Calculated properties

At the PBEsol level, trigonal Ge$_2$SnS$_3$ (P$\bar{3}$m1, No. 164) (remark: without LO-TO splitting) shows a highest zone-center phonon of 248 cm-1. At the r²SCAN level, rhombohedral Cu$_2$Pt$_3$ (R$\bar{3}$m, No. 166) shows a lattice constant a of 2.721 Å, a lattice constant c of 32.67 Å, a density of 16.94 g/cm³ and a mean distance to the nearest neighbour of 2.630 Å. At the r²SCAN level, trigonal VMnKF$_6$ (P312, No. 149) shows a magnetic moment of 0.78 μB/atom. According to DD-PBE0, cubic Li$_6$PO$_5$Br (F$\bar{4}$3m, No. 216) (+0.5% biaxial strain in the (001) plane) has a calculated band gap of 8.67 eV. At the LDA level, Mg2SiO4 (C2/m) shows an electron effective mass of 0.37 m_e. At the PET-OMAD-S (machine-learned potential) level, orthorhombic BiSc$_3$Se$_2$ (Immm, No. 71) shows a volume of 21.8 Å³/atom. At the LDA level, monoclinic ordered MnSe$_{0.5}$Te$_{0.5}$ (Cm, No. 8) (remark: doubtful) shows a hole mass (harmonic mean over directions) of 0.933 m_e. At the rVV10 level, triclinic C$_6$H$_{14}$N$_2$Te$_{10}$ (P$\bar{1}$, No. 2) (-2.4% uniaxial strain along [100]) shows a volume of 17.7 Å³/atom. According to PBEsol, rhombohedral Al$_2$In$_5$As$_3$Sb$_4$ (R3m, No. 160) has a volume of 30.3 Å³/atom. According to rev-vdW-DF2, monoclinic PtSn$_2$HfTe$_8$ (P2/m, No. 10) (remark: doubtful: it relaxed to a cell whose proportions differ from the given one's by over 8%) has a formation energy of -0.30 eV/atom. According to r²SCAN, orthorhombic PdHf$_2$N (Cmcm, No. 63) (+2% uniaxial strain along [100]) has a lattice constant a of 3.241 Å, a lattice constant b of 16.60 Å, a lattice constant c of 4.483 Å, a density of 13.14 g/cm³, a mean distance to the nearest neighbour of 2.366 Å and a shortest distance from Pd to its first shell of neighbours of 2.693 Å. According to LDA, triclinic C$_{14}$H$_{14}$Cl$_2$HgN$_2$O (P$\bar{1}$, No. 2) (at 3 GPa) has a volume of 8.8 Å³/atom. As measured, C14H14Cl2HgN2O (P-1) at ambient pressure has a volume of 11.55 Å³/atom (293 K, diffraction). According to non-SCC DFTB+LJ (tight binding), monoclinic C$_{22}$H$_{16}$N$_2$ (P2$_1$/c, No. 14) has a calculated smallest direct gap of 2.912 eV. At the LDA level, hexagonal SnAu (P6/mmm, No. 191) (remark: doubtful: it relaxed to a cell whose proportions differ from the given one's by over 8%) shows a formation energy of 0.08 eV/atom. When SnAu (hexagonal, P63/mmc) is measured, the formation enthalpy is -30.5 kJ/mol (298 K). According to OFR2, cubic CdLiRb$_2$F$_6$ (Fm$\bar{3}$m, No. 225) (+1% biaxial strain in the (001) plane, other dimensions held) has a density of states within about 0.2 eV of the Fermi level of 0.751 states/eV per atom. According to r²SCAN, tetragonal Bi$_3$Hg$_4$K (P4/mmm, No. 123) (-1.5% biaxial strain in the (001) plane) has a calculated band gap of 0.00 eV. At the r²SCAN level, tetragonal Np$_2$Te$_5$ (P4$_2$/nmc, No. 137) (remark: doubtful: the k-mesh, or the interpolation on it, may be too coarse) shows a largest spin moment on one atom of 3.503 μB. According to PBEsol, tetragonal FeHgC$_4$N$_4$S$_4$ (I$\bar{4}$, No. 82) has a magnetic moment of 0.29 μB/atom. At the PBEsol level, rhombohedral Mo$_2$WV$_2$ (R$\bar{3}$m, No. 166) shows an elastic constant C33 of 360.9 GPa, an elastic constant C44 of 121.9 GPa, a Poisson's ratio (Hill average) of 0.326, a longitudinal speed of sound in a polycrystal of 5.961 km/s, a transverse speed of sound in a polycrystal of 3.032 km/s and an elastic Debye temperature of 416.0 K. At the r2SCAN+D3(BJ) level, C6H9N3Te2 (P21) shows a formation energy of 0.02 eV/atom. According to rev-vdW-DF2, Sb2Sc2Se3Te3 (R3m) (-1.5% biaxial strain in the (0001) plane) has a volume of 27.3 Å³/atom. According to PBEsol+D3(BJ), orthorhombic ordered GaSb$_{0.25}$As$_{0.75}$ (Cmc2$_1$, No. 36) (remark: doubtful: it includes the strain energy of another functional's geometry) has a formation energy of -0.18 eV/atom. According to HSE06, tetragonal RuNbN (P4/nmm, No. 129) has a lowest optical phonon at the zone centre (negative if imaginary) of 93.19 cm⁻¹. At the SG4 level, AgAu4SbSn2 (Pmm2) shows a volume of 20.3 Å³/atom. At the vdW-DF-cx level, rhombohedral VS$_2$ (R3m, No. 160) (remark: doubtful: it includes the strain energy of another functional's geometry) shows a formation energy of -1.16 eV/atom. At the TM level, trigonal HgCd$_7$Se$_7$Te (P3m1, No. 156) (remark: doubtful: it includes the strain energy of another functional's geometry) shows a formation energy of -0.44 eV/atom. According to r2SCAN-L, monoclinic Zn$_4$CuAg (C2/m, No. 12) has a density of states within about 0.2 eV of the Fermi level of 0.209 states/eV per atom. According to r²SCAN, HfNi2Si2 (I4/mmm) (+1.5% uniaxial strain along [100]) has a density of states within about 0.2 eV of the Fermi level of 0.472 states/eV per atom, an energy relative to the unstrained cell of 1.591 meV/atom and a uniaxial stress, positive in tension of 2.812 GPa. According to PBEsol, α-CdP$_2$ (+1% biaxial strain in the (100) plane) has a hole mass (harmonic mean over directions) of 0.547 m_e, an energy relative to the unstrained cell of 1.298 meV/atom and a mean in-plane stress, positive in tension of 0.919 GPa. At the optB86b-vdW level, tetragonal TiZr$_2$Ge$_2$ (P4/mbm, No. 127) shows a density of states within about 0.2 eV of the Fermi level of 1.034 states/eV per atom. At the PBEsol level, La2Ni3MnSi4 (P-4m2) shows a density of states within about 0.2 eV of the Fermi level of 0.609 states/eV per atom, a spin polarisation near the Fermi level of 12.26 %, a shear modulus (Hill average) of 65.77 GPa, a Young's modulus (Hill average) of 166.0 GPa, an elastic constant C11 of 212.3 GPa and an elastic constant C12 of 46.85 GPa. At the rMGGAC level, monoclinic Ga$_2$Si$_2$O$_7$ (C2/m, No. 12) shows an electron effective mass of 0.40 m_e.